DFT (r2SCAN) predicts that Li2O in P-62m has a volume of 7.5 Å³ per atom. Experimentally, Li2O (Fm-3m) has a volume of 8.18 Å³/atom (diffraction). r2SCAN+U gives Fe₂₂Zn₇O₄₀ in No. 8 a largest atomic magnetic moment of 4.00 μB, a saturation magnetization of 0.47 T and an energy of the lowest non-ferromagnetic order relative to the ferromagnetic state of -102 meV per magnetic atom.